First-principles data

- rhombohedral B<sub>7</sub>N<sub>5</sub>P<sub>2</sub> (space group #160), -1.5% isotropic strain within the (11-20) plane: PBEsol volume 7.2 Å³/atom
- rhombohedral Rb<sub>2</sub>KAg<sub>3</sub>Bi<sub>2</sub> (space group #166): PBEsol volume 32.9 Å³/atom
- tetragonal Sr<sub>2</sub>CrTaO<sub>6</sub> (space group #127), alternating spin-up and spin-down (100) planes: PBEsol volume 12.0 Å³/atom
- Sb2Ga2SSe5 (space group P-3m1): r²SCAN+D3(BJ) volume 23.7 Å³/atom
- monoclinic TiMo (space group #12): PBEsol volume 15.5 Å³/atom
- Pt2In (space group I4/mmm), at 15 GPa: HSE06 volume 15.6 Å³/atom
- tetragonal YCoIn<sub>5</sub> (space group #123), +1.6% axial strain in the [001] direction: r²SCAN volume 22.2 Å³/atom
- tetragonal Sc<sub>2</sub>CoGa (space group #123): LDA volume 15.8 Å³/atom
- NaCl-type SnSe, initial structure: rock salt: LDA volume 25.6 Å³/atom; vs experiment: volume 27.27 Å³/atom (diffraction)
- orthorhombic BaSr<sub>3</sub>SeTe<sub>3</sub> (space group #38), +2% isotropic strain within the (010) plane: PBEsol volume 37.2 Å³/atom
- cubic Sr<sub>3</sub>SnS (space group #221): r²SCAN volume 35.9 Å³/atom
- tetragonal ZnCd<sub>2</sub>Sn<sub>3</sub>O<sub>6</sub> (space group #99): r²SCAN+rVV10 volume 16.6 Å³/atom
- hexagonal Ba<sub>3</sub>Ti<sub>2</sub>MnO<sub>9</sub> (space group #194): PBE+U volume 13.2 Å³/atom
- NbMoCN (space group P3m1): PBEsol volume 10.5 Å³/atom
- tetragonal WCuNi<sub>6</sub> (space group #123): PET-OMat-S (machine-learned potential) volume 11.4 Å³/atom
- cubic NpP (space group #221): r²SCAN volume 20.9 Å³/atom